Relaxed structures from a DFT study of Gd on Sr's site in SrTiO3 (Pm-3m)

They can include metastable forms and reference structures, such as a clean host or a free molecule. Learned potentials proposed many of the starting structures, and made any amorphous part.

A periodic cell (1 Gd, 36 O, 11 Sr and 12 Ti atoms, charge +1), relaxed in r2SCAN with forces of up to 0.10 eV/Å left:
60
Lattice="3.9067 7.8133 3.9067 3.9067 3.9067 -7.8133 -3.9067 7.8133 -3.9067" pbc="T T T"
Ti 1.924 9.79 -9.778
O 0.018 9.745 -9.588
O 1.958 11.722 -9.597
O 1.799 6.027 -7.813
O 2.107 9.642 -7.809
Sr 0 11.707 -7.823
Sr 3.882 11.723 -7.836
O 1.8 13.796 -7.82
O 3.926 5.796 -6.126
O 0.02 9.793 -5.985
O 1.987 11.724 -5.981
O 3.921 13.681 -6.003
Ti 1.932 5.868 -5.886
Ti -1.965 9.755 -5.86
Ti 1.94 9.766 -5.874
Ti 1.922 13.655 -5.891
Ti 5.831 13.688 -5.878
O 1.946 15.637 -5.753
O 0.012 5.805 -5.691
O 1.99 7.81 -5.72
O 3.934 9.777 -5.701
O 0.001 13.643 -5.731
O 5.919 11.724 -5.593
Gd 7.66 11.689 -3.956
O 1.804 2.11 -3.901
O 2.12 5.713 -3.927
O -2.242 6.151 -3.899
Sr -0.002 7.808 -3.929
Sr 3.891 7.822 -3.904
O -1.786 9.603 -3.901
O 6.118 9.693 -3.902
O 1.838 9.905 -3.894
Sr -0.018 11.72 -3.917
Sr 3.884 11.728 -3.922
O 2.074 13.557 -3.902
Sr 3.883 15.636 -3.92
O 6.002 11.723 -2.211
O 0.002 5.897 -2.139
O 2 7.816 -2.087
O 3.936 9.826 -2.102
O 0.007 13.758 -2.091
O 2.028 15.633 -2.104
Ti 1.931 5.861 -1.984
Ti -1.973 9.743 -1.987
Ti 1.93 9.772 -1.966
Ti 5.846 9.75 -1.966
Ti 1.923 13.685 -1.98
O 1.91 3.898 -1.805
O 0.018 9.749 -1.812
O 1.928 11.74 -1.774
O 0.017 1.802 -1.676
Sr -0.017 3.895 -0.021
O 1.82 6.01 0.007
Sr 3.91 7.799 -0.028
O 2.121 9.612 0.022
Sr -0.013 11.707 -0.018
Sr 3.898 11.721 -0.016
O 1.975 3.91 1.843
O 2.028 11.722 1.79
Ti 1.925 5.847 1.924

A periodic cell (1 Gd, 36 O, 11 Sr and 12 Ti atoms, charge +1), relaxed in r2SCAN with forces of up to 0.12 eV/Å left:
60
Lattice="3.9067 7.8133 3.9067 3.9067 3.9067 -7.8133 -3.9067 7.8133 -3.9067" pbc="T T T"
Ti 1.929 9.781 -9.759
Ti 1.952 13.705 -9.754
O 2.038 15.629 -9.65
O 2.079 9.905 -7.853
O 1.853 13.519 -7.869
Sr 3.914 7.845 -7.803
Sr -0.015 11.715 -7.788
Sr 3.918 11.729 -7.798
Sr 3.898 15.643 -7.81
Gd 3.781 4.036 -7.695
O 3.922 5.918 -6.092
O 1.874 15.636 -6.058
O 1.897 7.808 -6.025
O 0.015 9.845 -5.998
O 3.934 13.769 -5.976
Ti 1.943 9.78 -5.851
Ti 5.855 9.808 -5.853
Ti 5.846 13.689 -5.868
O 2.185 3.903 -5.831
Ti 1.92 5.884 -5.841
O -1.828 7.797 -5.764
Ti -1.955 9.774 -5.823
O 2.051 11.725 -5.784
O 0.006 13.578 -5.803
Ti 1.929 13.674 -5.846
O 3.932 17.425 -5.758
O 3.934 9.694 -5.741
O 2.07 5.943 -3.954
O 2.048 13.794 -3.953
Sr -0.011 3.935 -3.917
Sr -0.024 7.835 -3.891
Sr 3.876 7.812 -3.901
O 1.853 9.654 -3.941
O -1.792 9.885 -3.935
O 6.112 10.008 -3.938
Sr 0.001 11.741 -3.906
Sr 3.873 11.74 -3.913
O 5.816 13.457 -3.94
Sr 3.886 15.626 -3.892
O -2.182 7.804 -2.224
O 1.823 3.896 -2.079
O 0.005 5.998 -2.078
O 3.945 9.881 -2.122
O 1.867 11.707 -2.094
O 0.022 13.773 -2.086
Ti 1.947 9.778 -1.955
O -1.792 3.883 -1.864
Ti 1.932 5.873 -1.938
O 2.083 7.813 -1.891
O 0.008 9.636 -1.859
Ti 5.848 9.753 -1.933
O 3.934 13.553 -1.898
Ti 1.915 13.691 -1.928
O 0.027 1.725 -1.732
O 1.872 5.749 -0.031
Sr 3.893 7.816 0.009
O 5.732 9.669 -0.027
O 2.121 9.863 -0.024
O 1.854 13.538 -0.036
O 1.881 7.806 1.785

A periodic cell (1 Gd, 78 O, 25 Sr and 26 Ti atoms, charge +1), relaxed in r2SCAN:
130
Lattice="11.72 3.9067 0 0 11.72 -3.9067 3.9067 0 11.72" pbc="T T T"
O 1.999 7.831 -2.095
O 3.916 9.79 -2.101
O 7.847 13.718 -2.099
Ti 1.943 9.773 -1.95
Ti 5.858 9.762 -1.956
O 5.919 11.719 -2.024
O 5.849 7.807 -1.862
Ti 9.772 9.764 -1.949
O 9.752 11.727 -1.864
Ti 9.763 13.661 -1.941
O 7.837 9.719 -1.838
O 1.966 11.722 -1.797
O 11.741 13.667 -1.78
O 2.134 1.81 0.015
O 5.745 2.036 0.011
Sr 3.905 3.904 0.009
Sr 7.799 3.917 0.007
O 5.981 5.784 0.01
O 1.876 5.989 0.008
O 9.639 5.975 0.011
Sr 3.921 7.803 0.002
Sr 7.806 7.821 0.007
Sr 11.718 7.809 0.006
O 2.098 9.654 0.014
O 9.882 9.68 0.007
O 5.76 9.844 0.004
Sr 3.924 11.714 0.004
Sr 7.819 11.706 0.01
Sr 11.725 11.718 0.012
O 9.644 13.797 0.001
O 9.89 3.901 1.745
O 11.747 5.77 1.704
O 1.952 3.901 1.847
O 11.734 13.684 1.842
Ti 1.955 1.932 1.942
O 3.921 5.866 1.864
Ti 9.767 5.87 1.945
O 5.897 7.808 1.872
Ti 1.963 9.761 1.946
O 7.831 9.764 1.854
O 1.986 11.723 1.855
O 9.782 11.726 1.862
Ti 5.859 1.954 1.962
Ti 1.956 5.858 1.958
Ti 5.862 5.86 1.961
Ti 5.868 9.764 1.96
Ti 9.774 9.776 1.957
Ti 9.774 13.682 1.966
O 3.928 1.941 2.101
O 5.859 3.909 2.058
O 7.844 5.814 2.084
O 1.959 7.82 2.09
O 9.813 7.803 2.058
O 3.925 9.752 2.083
O 11.732 9.774 2.066
O 5.869 11.719 2.053
O 6.022 1.866 3.916
O 1.811 2.071 3.912
Sr 3.916 3.907 3.906
Sr 7.799 3.915 3.932
Sr 11.735 3.901 3.911
O 9.928 5.748 3.896
O 2.068 5.756 3.917
O 5.777 5.971 3.923
Sr 3.919 7.811 3.911
Sr 7.829 7.815 3.91
Sr 11.729 7.838 3.923
O 5.989 9.667 3.923
O 9.662 9.854 3.918
Sr 3.928 11.716 3.9
Sr 7.827 11.724 3.911
Sr 11.73 11.714 3.914
O 9.921 13.59 3.919
O 13.566 13.808 3.932
O 3.919 1.972 5.724
O 3.925 9.854 5.741
O 5.934 11.725 5.745
O 5.892 3.912 5.777
O 7.834 5.894 5.753
Ti 13.688 5.854 5.844
O 9.807 7.811 5.768
O 11.737 9.796 5.759
O 13.726 11.733 5.785
Ti 5.869 1.956 5.868
Ti 5.871 5.867 5.869
Ti 9.788 5.859 5.86
Ti 5.857 9.78 5.863
Ti 9.768 9.766 5.87
Ti 13.684 9.754 5.864
Ti 9.761 13.677 5.869
Ti 13.667 13.661 5.851
O 7.824 1.945 6.016
O 9.765 3.91 5.959
O 3.922 5.845 5.967
O 11.742 5.845 6.006
O 5.842 7.836 6.017
O 13.673 7.813 5.985
O 7.818 9.736 6.032
O 9.759 11.724 5.952
O 11.75 13.661 6.024
O 5.704 2.053 7.835
Sr 3.919 3.931 7.8
Sr 7.824 3.91 7.82
Sr 11.714 3.914 7.805
O 13.842 5.741 7.846
O 5.979 5.75 7.825
O 9.676 5.944 7.82
Sr 3.919 7.804 7.82
Sr 7.843 7.789 7.82
Sr 11.729 7.814 7.816
O 9.907 9.684 7.82
O 13.587 9.856 7.824
O 5.596 10.035 7.832
Sr 7.826 11.708 7.82
Sr 11.717 11.705 7.819
O 13.94 13.63 7.827
O 7.83 1.998 9.642
O 9.818 3.909 9.692
O 3.925 5.909 9.678
O 11.749 5.871 9.655
O 13.773 7.801 9.68
Ti 5.865 1.937 9.783
Ti 5.857 5.862 9.773
Ti 9.765 5.854 9.773
Ti 13.673 5.867 9.766
O 5.806 3.897 9.892
O 7.825 5.821 9.879
O 13.726 3.907 10.002
O 3.932 1.791 10.057
Gd 15.49 3.873 11.701

A periodic cell (1 Gd, 36 O, 11 Sr and 12 Ti atoms, charge +1), relaxed in r2SCAN with forces of up to 0.20 eV/Å left:
60
Lattice="3.9067 7.8133 3.9067 3.9067 3.9067 -7.8133 -3.9067 7.8133 -3.9067" pbc="T T T"
Ti 1.911 9.789 -9.796
Ti 1.907 13.651 -9.78
Sr 3.86 7.803 -7.83
O 1.944 9.777 -7.818
Sr -0.041 11.716 -7.824
Sr 3.859 11.719 -7.832
O 1.924 13.665 -7.814
Sr 3.859 15.636 -7.83
O 2.076 3.905 -5.947
O 3.927 5.825 -5.941
Ti 1.899 5.878 -5.856
O 1.975 7.801 -5.878
Ti 5.795 9.74 -5.88
O 0.012 9.78 -5.878
Ti 1.9 9.771 -5.89
O 3.911 9.775 -5.853
Ti 1.896 13.663 -5.872
Ti 5.799 13.696 -5.891
O 1.962 15.642 -5.879
O 3.924 17.609 -5.933
O -1.864 7.815 -5.847
Ti -1.993 9.752 -5.828
O 1.967 11.724 -5.85
O 5.896 11.723 -5.766
O 3.906 13.684 -5.844
O 1.943 1.97 -3.91
O -1.879 5.846 -3.899
O 1.97 5.83 -3.921
Sr -0.047 7.819 -3.905
Sr 3.862 7.81 -3.902
O -1.883 9.777 -3.896
O 1.938 9.76 -3.908
O 5.906 9.847 -3.902
Sr -0.028 11.708 -3.925
Sr 3.815 11.724 -3.914
Gd 7.434 11.715 -3.944
O 5.923 13.59 -3.908
O 1.911 13.692 -3.896
Sr 3.86 15.631 -3.91
Ti 1.914 5.855 -1.958
O 3.904 5.855 -1.956
O -1.928 7.812 -1.959
O 1.983 7.813 -1.963
Ti 1.898 9.765 -1.978
O 3.913 9.82 -1.971
O 3.927 13.624 -1.983
O -1.91 3.893 -1.928
O 1.935 3.9 -1.935
O 0.02 5.872 -1.927
Ti 5.798 9.749 -1.933
O 0.009 9.753 -1.908
O -1.918 11.735 -1.922
O 1.91 11.73 -1.948
Ti 1.901 13.691 -1.944
O 0.017 1.838 -1.848
O 0.009 13.808 -1.823
O 1.997 5.885 0.022
Sr 3.864 7.808 0.007
O 1.999 9.743 0.019
Sr 3.863 11.73 -0.006

A periodic cell (1 Gd, 36 O, 11 Sr and 12 Ti atoms, charge +1), relaxed in HSE06:
60
Lattice="3.9067 7.8133 3.9067 3.9067 3.9067 -7.8133 -3.9067 7.8133 -3.9067" pbc="T T T"
Ti 1.887 9.773 -9.81
O 1.941 11.732 -9.655
O 0.041 9.733 -9.597
Sr 3.866 11.715 -7.851
O 1.872 5.955 -7.792
O 2.111 9.696 -7.786
Sr -0.029 11.708 -7.848
O 1.854 13.749 -7.798
O 2.129 3.915 -6.029
O 3.95 5.867 -6.034
O 0.036 9.808 -5.97
O 3.946 13.707 -5.958
Ti 1.902 5.868 -5.91
O -1.853 7.829 -5.922
Ti -1.993 9.743 -5.885
Ti 5.798 9.73 -5.915
Ti 1.907 9.762 -5.916
O 2.016 11.729 -5.914
Ti 1.886 13.653 -5.919
O 1.959 7.814 -5.756
O 1.942 15.644 -5.784
O 0.034 5.802 -5.716
O 3.95 9.755 -5.705
O 5.9 11.732 -5.658
O 0.026 13.639 -5.742
Gd 7.624 11.662 -4.004
O 1.834 2.059 -3.886
O 2.097 5.764 -3.903
O -2.163 6.06 -3.88
Sr -0.032 7.802 -3.946
Sr 3.865 7.804 -3.927
O -1.781 9.684 -3.882
O 6.112 9.753 -3.882
O 1.864 9.857 -3.878
Sr -0.032 11.71 -3.947
Sr 3.858 11.722 -3.939
O 2.073 13.618 -3.882
Sr 3.867 15.619 -3.936
O 0.026 5.915 -2.087
O 3.958 9.846 -2.071
O -1.856 3.916 -2.043
Ti 1.895 5.845 -2.016
O 2.028 7.822 -2.02
Ti -2.002 9.733 -2.015
Ti 5.811 9.741 -1.979
Ti 1.892 9.753 -2.006
O -1.884 11.738 -2
Ti 1.903 13.668 -2.011
O 0.028 13.806 -2.029
O 1.917 3.906 -1.852
O 0.041 9.736 -1.813
O 1.926 11.751 -1.827
O 0.041 1.809 -1.704
Sr -0.033 3.885 -0.041
O 1.862 5.96 0.028
Sr 3.88 7.794 -0.043
O 2.122 9.674 0.039
Sr -0.034 11.702 -0.035
Sr 3.872 11.712 -0.034
Ti 1.898 9.777 1.897

A periodic cell (1 Gd, 36 O, 11 Sr and 12 Ti atoms, net moment 1 μB), relaxed in HSE06:
60
Lattice="3.9067 7.8133 3.9067 3.9067 3.9067 -7.8133 -3.9067 7.8133 -3.9067" pbc="T T T"
Ti 1.935 9.775 -9.767
O 1.928 11.721 -9.667
O 0.026 9.741 -9.606
O 2.112 9.673 -7.82
Sr 0.003 11.708 -7.824
O 1.815 13.761 -7.832
O 3.929 5.812 -6.106
O 0.018 9.792 -5.985
O 1.994 11.721 -5.962
O 3.928 13.688 -6
Ti 1.938 5.875 -5.876
Ti -1.951 9.751 -5.852
Ti 1.947 9.775 -5.867
Ti 1.93 13.657 -5.875
Ti 5.836 13.68 -5.878
O 1.967 7.8 -5.768
O 1.934 15.637 -5.795
O 0.017 5.808 -5.703
O 3.94 9.761 -5.711
O 5.908 11.723 -5.656
O 0.008 13.633 -5.736
O 2.118 5.743 -3.928
Sr 0.002 7.805 -3.919
Sr 3.899 7.815 -3.907
O -1.782 9.646 -3.901
O 6.116 9.722 -3.908
O 1.844 9.867 -3.902
Sr -0.006 11.716 -3.908
Sr 3.901 11.725 -3.918
Gd 7.692 11.679 -3.945
O 2.085 13.588 -3.905
O 5.721 13.793 -3.912
Sr 3.893 15.63 -3.916
O 6 11.718 -2.17
O 0.005 5.902 -2.121
O 2.006 7.813 -2.061
O 3.939 9.822 -2.097
O 0.011 13.756 -2.085
O 2.014 15.63 -2.064
Ti 1.941 5.854 -1.981
Ti -1.965 9.738 -1.972
Ti 1.938 9.762 -1.974
O -1.92 11.727 -2.047
Ti 1.934 13.677 -1.978
O 1.909 3.899 -1.852
Ti 5.848 9.748 -1.949
O 0.021 9.736 -1.815
O 1.924 11.734 -1.827
O 0.027 1.81 -1.694
Sr -0.006 3.888 -0.02
O 1.832 5.974 0.006
Sr -0.007 7.812 -0.018
Sr 3.91 7.801 -0.015
O 2.127 9.646 0.022
O 5.723 9.881 -0.004
Sr 0.002 11.713 -0.011
Sr 3.905 11.714 -0.009
O 1.698 13.897 0.001
O 2.03 11.72 1.816
Ti 1.934 5.836 1.925

A periodic cell (1 Gd, 36 O, 11 Sr and 12 Ti atoms, charge +1), relaxed in DD-RSH-CAM with forces of up to 0.12 eV/Å left:
60
Lattice="3.9067 7.8133 3.9067 3.9067 3.9067 -7.8133 -3.9067 7.8133 -3.9067" pbc="T T T"
Ti 1.916 9.781 -9.787
O 0.026 9.759 -9.659
O 1.948 11.726 -9.681
O 1.882 5.94 -7.806
O 2.05 9.712 -7.8
Sr -0.021 11.712 -7.832
O 1.868 13.73 -7.809
O 3.937 5.833 -6.018
Ti 1.924 5.87 -5.888
Ti 5.823 9.746 -5.895
Ti -1.974 9.756 -5.863
O 0.025 9.781 -5.926
Ti 1.93 9.769 -5.887
O 1.98 11.726 -5.913
Ti 1.911 13.657 -5.897
O 3.932 13.672 -5.935
Ti 5.821 13.683 -5.892
O 0.025 5.82 -5.756
O 1.982 7.813 -5.79
O 3.941 9.78 -5.756
O 0.017 13.655 -5.78
O 1.959 15.639 -5.814
O 5.924 11.726 -5.685
Gd 7.669 11.686 -3.964
O 1.863 2.047 -3.897
O 2.067 5.774 -3.913
O -2.13 6.039 -3.894
Sr -0.02 7.812 -3.929
Sr 3.878 7.809 -3.916
O -1.842 9.672 -3.894
O 1.892 9.837 -3.891
O 6.052 9.753 -3.898
Sr -0.016 11.713 -3.931
Sr 3.871 11.725 -3.926
O 2.027 13.626 -3.894
Sr 3.881 15.626 -3.925
O 0.015 5.895 -2.062
O 3.948 9.819 -2.051
O 5.989 11.727 -2.114
Ti 1.923 5.857 -1.99
O 1.999 7.817 -2.022
Ti -1.981 9.745 -1.988
Ti 5.833 9.747 -1.967
Ti 1.921 9.764 -1.984
O -1.921 11.73 -2.002
Ti 1.916 13.676 -1.99
O 0.018 13.752 -2.014
O 2.004 15.634 -2.019
O 1.927 3.903 -1.861
O 0.027 9.745 -1.869
O 0.026 1.847 -1.762
O 1.934 11.738 -1.846
Sr -0.024 3.904 -0.026
O 1.889 5.953 0.017
Sr -0.027 7.81 -0.034
Sr 3.89 7.805 -0.028
O 2.074 9.675 0.026
Sr -0.023 11.709 -0.024
Sr 3.886 11.716 -0.017
O 2.013 11.724 1.87

A periodic cell (1 Gd, 36 O, 11 Sr and 12 Ti atoms, net moment 1 μB), relaxed in DD-RSH-CAM with forces of up to 0.12 eV/Å left:
60
Lattice="3.9067 7.8133 3.9067 3.9067 3.9067 -7.8133 -3.9067 7.8133 -3.9067" pbc="T T T"
Ti 1.932 13.642 -9.774
O 0.038 9.73 -9.658
Ti 1.942 9.763 -9.742
O 1.931 11.736 -9.732
O 2.115 9.708 -7.903
Sr -0.006 11.7 -7.822
O 1.826 13.752 -7.837
Sr 3.883 15.616 -7.82
O 3.949 5.834 -6.074
O -0.003 9.815 -5.981
O 3.936 13.726 -5.976
Ti 1.931 5.885 -5.888
O -1.857 7.827 -5.931
Ti 1.952 9.77 -5.866
O 2.019 11.806 -5.931
Ti 1.927 13.635 -5.867
O 1.957 7.728 -5.791
Ti -1.94 9.744 -5.834
O 0.009 13.646 -5.751
O 1.933 15.658 -5.824
O 0.019 5.771 -5.727
O 3.956 9.746 -5.723
O 5.883 11.721 -5.702
O 2.113 5.746 -3.915
Sr -0.014 7.807 -3.925
Sr 3.889 7.798 -3.9
O -1.776 9.711 -3.904
O 6.09 9.759 -3.915
Gd 7.643 11.642 -3.947
Sr -0.014 11.716 -3.921
Sr 3.881 11.726 -3.92
O 2.062 13.645 -3.904
O 5.755 13.723 -3.909
Sr 3.887 15.619 -3.911
O 1.838 9.846 -3.823
O 0.026 5.915 -2.138
O 3.944 9.845 -2.071
O 6.025 11.703 -2.127
O 0.017 13.789 -2.062
Ti 1.932 5.849 -1.999
O 2.016 7.808 -2.011
Ti 1.919 9.759 -1.99
O -1.896 11.736 -2.016
O 1.898 3.904 -1.874
Ti 5.836 9.743 -1.942
Ti 1.923 13.67 -1.947
O 0.024 9.724 -1.8
O 1.902 11.749 -1.833
O 0.032 1.807 -1.718
Sr -0.012 3.878 -0.026
O 1.848 5.939 0.003
Sr -0.012 7.812 -0.022
Sr 3.906 7.796 -0.017
O 2.118 9.662 0.044
O 5.744 9.857 -0.009
Sr 3.902 11.704 -0.011
O 1.74 13.865 -0.028
O 2.055 11.712 1.836
Ti 1.92 5.829 1.916
Ti 1.935 9.769 1.919

A periodic cell (36 O, 12 Sr and 12 Ti atoms), relaxed in HSE06 with forces of up to 0.10 eV/Å left:
60
Lattice="3.9067 7.8133 3.9067 3.9067 3.9067 -7.8133 -3.9067 7.8133 -3.9067" pbc="T T T"
Ti 1.929 9.76 -9.783
O 0.044 9.746 -9.66
O 1.963 11.73 -9.678
O 1.914 5.921 -7.77
O 2.066 9.726 -7.771
Sr -0.008 11.718 -7.822
Sr 3.897 11.718 -7.819
O 1.914 13.733 -7.774
O 2.024 3.917 -5.872
Ti 1.936 5.854 -5.878
O 3.948 5.899 -5.899
O -1.884 7.825 -5.875
Ti -1.974 9.758 -5.872
O 0.046 9.809 -5.9
Ti 1.936 9.759 -5.881
Ti 5.842 9.763 -5.874
O 2.029 11.73 -5.872
Ti 1.925 13.666 -5.875
O 3.952 13.716 -5.901
Ti 5.839 13.667 -5.879
O 0.043 5.84 -5.75
O 1.965 7.825 -5.766
O 5.871 11.732 -5.771
O 1.967 15.637 -5.769
O 3.951 9.744 -5.75
O 0.046 13.649 -5.747
O 1.918 2.014 -3.868
O 2.066 5.819 -3.865
O -1.993 5.921 -3.868
Sr -0.01 7.808 -3.918
Sr 3.898 7.809 -3.91
O -1.842 9.725 -3.868
O 5.971 9.724 -3.867
O 1.914 9.826 -3.861
Sr -0.011 11.718 -3.91
Sr 3.902 11.715 -3.915
Sr 7.805 11.718 -3.909
O 2.068 13.632 -3.866
Sr 3.898 15.622 -3.909
O -1.878 3.921 -1.965
O 0.044 5.902 -1.996
Ti 1.928 5.852 -1.973
O 2.028 7.825 -1.964
Ti -1.97 9.76 -1.97
Ti 1.933 9.757 -1.972
O 3.951 9.808 -1.993
Ti 5.841 9.758 -1.969
O -1.881 11.728 -1.963
O 0.044 13.713 -1.994
Ti 1.938 13.663 -1.971
O 1.967 3.918 -1.864
O 1.965 11.732 -1.862
O 0.046 1.934 -1.845
O 0.043 9.744 -1.844
Sr -0.003 3.901 -0.004
O 1.914 5.921 0.04
Sr 3.898 7.808 -0.006
O 2.064 9.727 0.044
Sr -0.007 11.716 -0.007
Sr 3.899 11.714 -0.005
